Within GGA-PBEsol, a Sn_{Mn} center (next to 8 Mn) in Heusler-type Mn₃Si (sublattice concentration 1/24) (remark: doubtful) is found to have a lattice constant a of 5.615 Å, an average distance from the impurity site to the 8 nearest atoms of 2.502 Å and a relative change in volume per atom of 2.698 %.

An As_{C} center in Y₂CS (P6₃/mmc, hexagonal) (sublattice concentration 1/8) was studied in r²SCAN, where its lattice constant a equals 3.754 Å, its cell length c equals 12.94 Å, its average distance from the impurity site to the 6 nearest atoms equals 2.711 Å and its relative change in volume per atom equals 2.638 %.

An I_{Se} center (site 2 of 3) in TaWSSe₃ (P-3m1, trigonal) (sublattice concentration 1/18) was studied in r²SCAN+D3(BJ), where its lattice constant a equals 3.344 Å, its cell length c equals 25.86 Å, its average distance from the impurity site to the 3 nearest atoms equals 2.804 Å and its relative change in volume per atom equals 1.003 %.

Within r²SCAN, RbFeSe₂ (C2/c, monoclinic) is found to have a lattice constant a of 7.517 Å, a cell parameter along the b axis of 12.21 Å and a cell length c of 5.712 Å. Measurements on it find a = 7.476, b = 12.1, c = 5.666 Å (295 K, powder X-ray diffraction, on the paper's own axes).

Within r²SCAN, an As_{Si} center (next to 4 Ge, 5 Si, 3 Ta and 2 Ti) in Ti₂Ta₂Ge₃Si₅ (C2, monoclinic) (sublattice concentration 1/10) is found to have a lattice constant a of 8.700 Å, a cell parameter along the b axis of 8.504 Å, a cell length c of 4.861 Å, an average distance from the impurity site to the 14 nearest atoms of 2.904 Å and a relative change in volume per atom of 1.078 %.

A Sn_{Sb} center (site 4 of 6) in In₅Al₃Sb₈ (Amm2, orthorhombic) (sublattice concentration 1/16) was studied in r²SCAN, where its lattice constant a equals 4.497 Å, its cell parameter along the b axis equals 9.062 Å, its cell length c equals 25.85 Å, its average distance from the impurity site to the 4 nearest atoms equals 2.740 Å and its relative change in volume per atom equals 0.036 %.

Within GGA-PBEsol, an Ag_{Ir} center (site 2 of 2) in WFeIr₆ (P4/mmm, tetragonal) (sublattice concentration 1/24) is found to have a lattice constant a of 5.407 Å, a cell length c of 3.832 Å, an average distance from the impurity site to the 12 nearest atoms of 2.741 Å and a relative change in volume per atom of 0.503 %.

Within r²SCAN, Rb2PoBr6 (I4/m) is found to have a lattice constant a of 7.642 Å and a cell length c of 11.36 Å.

ZrOTe (P4/nmm, tetragonal) was studied in r²SCAN+D3(BJ), where its lattice constant a equals 3.644 Å and its cell length c equals 8.961 Å.

Within r²SCAN, Ga substituting for B in CuBSSe (I212121) (1 in 10) is found to have a lattice constant a of 5.070 Å, a cell parameter along the b axis of 5.254 Å, a cell length c of 9.523 Å, an average distance from the impurity site to the 4 nearest atoms of 2.309 Å and a relative change in volume per atom of 2.894 %.

Within rVV10, Br substituting for S (site 1 of 5) in Pb4Sn2S5Se (Pm) (1 in 20) is found to have a lattice constant a of 6.090 Å, a cell parameter along the b axis of 4.272 Å, a cell length c of 12.79 Å, an average distance from the impurity site to the 6 nearest atoms of 3.205 Å and a relative change in volume per atom of 1.111 %.

K₂FeC₄O₄ (Fddd, orthorhombic) was studied in HSE06, where its lattice constant a equals 5.576 Å, its cell parameter along the b axis equals 11.55 Å and its cell length c equals 23.52 Å. As measured, it has a = 5.543, b = 11.557, c = 23.072 Å (diffraction, on the paper's own axes).